## Cs2ScI5 (P4/mmm)
HSE results
volume: 51.8 A^3/atom

## monoclinic Ag₃Au₃In₂ (No. 5), +2% biaxial strain in the (001) plane
MACE-MPA-0 (machine-learned potential) results
volume: 19.2 A^3/atom

## V4Ni (Fmmm)
GGA-PBEsol results
volume: 12.4 A^3/atom

## Pr2O3 (P-3m1), -2.4% biaxial strain in the (11-20) plane
MACE-MPA-0 (machine-learned potential) results
volume: 15.7 A^3/atom
measured: unstrained Pr2O3 (P321): volume 15.40 Å³/atom (diffraction)

## InAlB2P4 (P3m1), -3% biaxial strain in the (0001) plane
r²SCAN results
volume: 16.2 A^3/atom

## tetragonal Cu₅GaAl₄ (No. 123)
PET-OMat-S (machine-learned potential) results
volume: 13.4 A^3/atom

## rhombohedral ScPdCu₃Ni (No. 160), +0.5% biaxial strain in the (0001) plane
r²SCAN results
volume: 13.3 A^3/atom

## Ga5AlP4As2 (Cm)
GGA-PBEsol results
volume: 21.0 A^3/atom